Simulation summary

## Ni₄Th₃ [Immm]
DFT-PBE results
cell volume per atom: 20.4 Å3/atom

## Pt₂K [Fd3̄m]
DFT-PBE results
cell volume per atom: 20.0 Å3/atom

## GaIr₂B₂ [I4/mmm]
DFT-PBE results
cell volume per atom: 11.7 Å3/atom

## In₄NiK [Cmcm]
DFT-r2SCAN results
cell volume per atom: 24.1 Å3/atom

## O3-sodium chromite [R3̄m]
r2SCAN+U results
cell volume per atom: 10.2 Å3/atom

## ScHoBr₂Cl₄ [F222]
r2SCAN+rVV10 results
cell volume per atom: 29.9 Å3/atom

## ZrTlTe₂ [R3m], non-spin-polarized
r2SCAN+rVV10 results
cell volume per atom: 30.2 Å3/atom

## Rh3Te8 [R-3]
r2SCAN+rVV10 results
cell volume per atom: 24.5 Å3/atom

## PdLaGe [I4₁md]
DFT-r2SCAN results
cell volume per atom: 23.2 Å3/atom

## AlYSi [Cmcm]
DFT-r2SCAN results
cell volume per atom: 19.6 Å3/atom
experimental value: volume = 19.57 Å³/atom (diffraction)

## cotunnite-type lead bromide
r2SCAN+rVV10 results
cell volume per atom: 30.2 Å3/atom
experimental value: volume = 30.34 Å³/atom (diffraction)

## defect chalcopyrite zinc aluminum selenide
DFT-r2SCAN results
cell volume per atom: 24.2 Å3/atom
experimental value: volume = 23.58 Å³/atom (diffraction)

## strontium nickelate (SrNiO₃) [C2/m]
r2SCAN+U results
cell volume per atom: 11.9 Å3/atom

## K₄O₅S [C2]
DFT-r2SCAN results
cell volume per atom: 19.5 Å3/atom

## Mn₈Sr₈O₂₁ [P2/m]
r2SCAN+U results
cell volume per atom: 12.3 Å3/atom

## Rh₄SrCsGe₄ [P4/mmm]
DFT-r2SCAN results
cell volume per atom: 22.1 Å3/atom

## NbIO₆ [P2₁/c]
r2SCAN+rVV10 results
cell volume per atom: 12.3 Å3/atom

## ReW₃GeAs₅ [Cm]
DFT-r2SCAN results
cell volume per atom: 17.2 Å3/atom

## BaSbS₃ [P2₁/c]
r2SCAN+rVV10 results
cell volume per atom: 28.7 Å3/atom

## Cu₂BaS₂ [Pnma]
DFT-r2SCAN results
cell volume per atom: 19.3 Å3/atom
experimental value: volume = 19.51 Å³/atom (diffraction)

## Sn₂CuRh₃ [Cmmm]
DFT-PBEsol results
cell volume per atom: 15.1 Å3/atom

## NpAsS [P2₁/m]
DFT-r2SCAN results
cell volume per atom: 21.9 Å3/atom

## YPtGe2 [Immm]
DFT-PBEsol results
cell volume per atom: 18.9 Å3/atom

## HfGa2-type Al₂Ti
DFT-r2SCAN results
cell volume per atom: 15.7 Å3/atom
experimental value: Al2Ti (Cmmm): volume = 16.09 Å³/atom (diffraction)

## B₂CN₂ [R3m]
DFT-r2SCAN results
cell volume per atom: 5.9 Å3/atom

## cadmium orthosilicate (Cd₂SiO₄) [Fddd]
r2SCAN+rVV10 results
cell volume per atom: 12.4 Å3/atom

## cesium hydroxide (CsOH) [Pnma]
DFT-r2SCAN results
cell volume per atom: 18.6 Å3/atom

## monoclinic GaInO₃ [C2/m]
r2SCAN+rVV10 results
cell volume per atom: 12.2 Å3/atom
experimental value: GaInO3 (P63/mmc): volume = 11.42 Å³/atom (diffraction)

## Ca[B(OH)₄]₂·2H₂O [P2/c]
r2SCAN+rVV10 results
cell volume per atom: 7.8 Å3/atom
experimental value: volume = 8.27 Å³/atom (diffraction)

## magnesium dimolybdate (MgMo₂O₇) [P2₁/c]
DFT-r2SCAN results
cell volume per atom: 15.8 Å3/atom
experimental value: volume = 15.68 Å³/atom (diffraction)

## PdLi₂O₃ [C2/m]
DFT-r2SCAN results
cell volume per atom: 9.0 Å3/atom

## manganese(II) chloride (MnCl₂) [Pmmn]
r2SCAN+rVV10 results
cell volume per atom: 22.6 Å3/atom